First-principles data

[PET-OMat-S (machine-learned potential)] Sc6CoNi [Pmmm], -2.4% uniaxial strain along [010]: volume per atom = 20.2 Å³ per atom
[PET-OMAD-S (machine-learned potential)] AgBiSiSe4 [I-4] (remark: without LO-TO splitting): highest-frequency Γ mode without LO–TO splitting = 393 cm^-1
[DFT-LDA] InAgSe2 [P-421m]: theoretical band gap = 0.00 eV; vs observed: InAgSe2 (chalcopyrite, I-42d): band gap 1.24 eV (300 K)
[BEEF-vdW] Mo2Ag2CuAl3 [P4mm]: theoretical band gap = 0.00 eV
[r2SCAN meta-GGA] TiNb2Si2 [P4/mbm]: D(E) averaged from about 0.2 eV below to about 0.2 eV above E_F = 0.253 states/eV per atom
[r2SCAN meta-GGA] Ag2GaBSe4 [Ama2] (remark: doubtful: it includes the strain energy of another functional's geometry): relative energy E_rel (reference: I-4 ordering) = 74.92 meV/atom
[HSE06 hybrid DFT] SnHgZn2S4 [I-42m]: ΔE_f = -0.48 eV atom⁻¹
[DFT (PBEsol)] Rh2CoBi [I4/mmm]: D(E) averaged from about 0.2 eV below to about 0.2 eV above E_F = 0.595 states/eV per atom, average Fermi velocity = 3.535 10⁵ m/s, electron spin polarization in an energy window around E_F = -20.06 %, Hill-averaged shear modulus G_H = 68.43 GPa, VRH-averaged elastic modulus E = 183.2 GPa, elastic constant C11 = 248.9 GPa
[optB88-vdW] RePt3 [P63/mmc] (remark: doubtful): D(E) averaged from about 0.2 eV below to about 0.2 eV above E_F = 0.944 states/eV per atom
[PET-OMat-S (machine-learned potential)] Rb2LaReN4 [I-4] (remark: doubtful: it relaxed to a cell whose proportions differ from the given one's by over 8%): volume per atom = 22.6 Å³ per atom
[rev-vdW-DF2] LuGeTe4 [Cmc21], under 1.5 GPa pressure: volume per atom = 28.9 Å³ per atom
[EAM (force field)] Au3Cu [P21/m]: volume per atom = 15.3 Å³ per atom; vs observed: Au3Cu (Pm-3m): volume 15.76 Å³/atom (diffraction)